Computed values

orthorhombic vanadium monoboride [Pnma] | PBEsol+SOC | computed Eg 0.00 eV; vs experiment: VB (Cmcm): band gap = 0 eV (metallic, no gap)
Mo5Si [Cmmm] | HSE06 | computed Eg 0.00 eV
Ag2SnSTe2 [Cmc21] | HSE06 | computed Eg 0.60 eV
rhombohedral ordered In0.6Al0.4P0.8As0.2 [R3m], in the unit cell of Ga3Al2P4As | optB88-vdW | computed Eg 1.01 eV
monoclinic AgCuGa2S2Te2 [C2], in the unit cell of AgCuIn2S2Te2 | HISS | computed Eg 1.46 eV
rhombohedral SrMgAgZn [R3m] | r²SCAN+SOC | computed Eg 0.00 eV
trigonal ordered In0.5Al0.5Sb [P3m1], (0001) plane strained biaxially by -2.25%, remaining dimensions unchanged | evGW0@r²SCAN | computed Eg 1.21 eV
rhombohedral Ba3Ta2O8 [R-3m] | DD-RSH-CAM+SOC | computed Eg 7.68 eV
cubic BaMg3O4 [Pm-3m] | r²SCAN | computed Eg 0.81 eV
SrMg2AsBi [P3m1] | B3PW91 | computed Eg 1.50 eV
orthorhombic IrPdGeSi [Pmn21] | HSE06 | computed Eg 0.00 eV
tetragonal SnGe4C [I-4m2] | HSE06 | computed Eg 0.00 eV
orthorhombic BaPtAu4 [Cmmm] | LAK | computed Eg 0.00 eV
trigonal K3ClBr2 [P-3m1], at a pressure of 1.5 GPa | HSE06 | computed Eg 5.95 eV
rhombohedral Ta2ZrWC3 [R3m], in the unit cell of Ta2NbWC3 | OFR2 | computed Eg 0.00 eV
In [I4/mmm], +1.6% uniaxial strain along [110] | HISS | computed Eg 0.00 eV; vs experiment: unstrained In (I4/mmm): band gap = 0 eV (a metal, no gap)
rhombohedral Li2NaInCl6 [R3] | GW (G0W0 from LDA) | computed Eg 6.14 eV
orthorhombic carbon dioxide [Pnma], at a pressure of 1 GPa | M06-2X | computed Eg 11.09 eV
tetragonal CaHfV2O8 [I-4m2] | r²SCAN | computed Eg 2.98 eV
fluorite calcium fluoride | optPBE-vdW | computed Eg 7.17 eV; vs experiment: band gap = 12.6 eV
trigonal Ba2SrAs2 [P-3m1], -0.75% (0001) biaxial strain | M06 | computed Eg 1.69 eV
monoclinic ordered Mg0.5Zn0.5GeO3 [C2/c] | r²SCAN | computed Eg 3.22 eV
AgAuCuSbTe4 [P222], on the lattice of AgAuCuVTe4 | HSE06 | computed Eg 0.00 eV
hexagonal magnesium sulfide [P63/mmc], in the unit cell of MgSe | r²SCAN+SOC | computed Eg 3.29 eV